Q: What does PET-MAD-S 1.6 (machine-learned potential) give for KNaPbN2 (P-4m2)?
A: The lowest optical phonon at the zone centre (negative if imaginary) is 58.89 cm⁻¹.

Task: estimate the HSE06@PBE result for a 2D form of GaAsP2 (ε = +1.5% along the shortest lattice translation, zero transverse strain).
Answer: calculated smallest direct gap 1.170 eV

Q: What does DFT-HSE06 give for tetragonal BVO4 (I-4) (at p = 2 GPa)?
A: The calculated band gap is 4.5 eV.

Task: estimate the DFT-HSE06 result for herzenbergite (stannous sulfide).
Answer: calculated band gap 1.3 eV
Measurements on it find a band gap of 1.1 eV (orthorhombic, approximate).

Task: estimate the DFT-PBEsol result for MgCd2ZnS4 (P3m1) (P3m1 order with 20% unlike pairs).
Answer: density 4.046 g/cm³, mean distance to the nearest neighbour 2.425 Å, lattice constant a 4.000 Å and lattice constant c 26.22 Å

Q: What does DFT-HSE06 give for a sheet of CdCl2 (+2% biaxial strain in its plane)?
A: The ionization potential is 9.0 eV.

Q: What does revPBE give for Ni (Fm-3m)?
A: The net magnetic moment is 0.6 μB per atom.
Experimentally, it has a saturation moment per atom of 0.604 μB (fcc).

Q: What does DFT-PBEsol give for monoclinic In2ScYN4 (Cm) (remark: doubtful: it includes the strain energy of another functional's geometry)?
A: The formation energy is -0.9 eV per atom.

Q: What does PET-OMat-S (machine-learned potential) give for Ti2IrNiSi2 (P21/m)?
A: The volume is 14 Å³ per atom.

Q: What does PET-OMat-S (machine-learned potential) give for triclinic MoVTaO8 (P1) (P1-ordered, unlike-pair fraction 80%)?
A: The volume is 14 Å³ per atom.

Q: What does GW (G0W0 from PBE) give for rhombohedral HfGeO4 (hafnium germanate) (R-3m)?
A: The calculated smallest direct gap is 3.169 eV.

Task: estimate the rev-vdW-DF2 result for trigonal Al2ScBN4 (P3m1).
Answer: formation energy -0.8 eV per atom

Q: What does SevenNet-0 (machine-learned potential) give for monoclinic CrNb2Se4 (C2/m)?
A: The volume is 20 Å³ per atom.
As measured, it has a volume of 19.17 Å³/atom (diffraction).

Task: estimate the r2SCAN+D3(BJ)-ATM result for tetragonal ordered Cd0.5Zn0.5S (P-4m2).
Answer: calculated smallest direct gap 1.962 eV

Q: What does r2SCAN+rVV10 give for ε-Ag3Sn (Pmmn) (-1.6% uniaxial strain along [001])?
A: The density of states within about 0.2 eV of the Fermi level is 0.263 states/eV per atom.

Q: What does DFT-r2SCAN give for trigonal Pt3Zr2Se10 (P-3m1)?
A: The density of states within about 0.4 eV of the Fermi level is 0.150 states/eV per atom.

Q: What does PET-MAD-S 1.6 (machine-learned potential) give for cubic Hf2SiN4 (Fd-3m)?
A: The volume is 11 Å³ per atom.

Q: What does DFT-PBE give for tetragonal Mo6TaTi (P4/mmm)?
A: The lattice constant a is 4.493 Å, the lattice constant c is 6.356 Å, the density is 10.41 g/cm³, the mean distance to the nearest neighbour is 2.749 Å, the shortest distance from Ta to its first shell of neighbours is 2.758 Å and the longest distance from Ta to its first shell of neighbours is 2.758 Å.

Q: What does DFT-PBE give for tetragonal ordered In0.5Al0.5P (P-4m2)?
A: The bulk modulus is 71 GPa.

Task: estimate the MS2 result for tetragonal Ba2AlTaO6 (barium aluminum tantalate) (P4/mmm) (remark: doubtful).
Answer: mean electron effective mass 0.42 electron masses

Q: What does optB86b-vdW give for monoclinic Cu7InO4 (C2/m)?
A: The mean electron effective mass is 0.24 electron masses.

Task: estimate the DFT-PBEsol result for cubic SrTiO3 (Pm-3m) (-0.75% biaxial strain in the (001) plane) (remark: without LO-TO splitting).
Answer: highest zone-center phonon frequency 552 cm⁻¹
In experiments on unstrained SrTiO3 (cubic perovskite, Pm-3m), the highest zone-centre phonon is 546.1 cm⁻¹ (single crystal, 300 K, FTIR reflectivity).

Q: What does DFT-HSE06 give for Si (elemental silicon)?
A: The calculated smallest direct gap is 3.343 eV.
Experimentally, it has a smallest direct gap of 3.48 eV.

Q: What does DFT-PBE give for orthorhombic GaNaK2P2 (Ibam)?
A: The calculated band gap is 1.3 eV.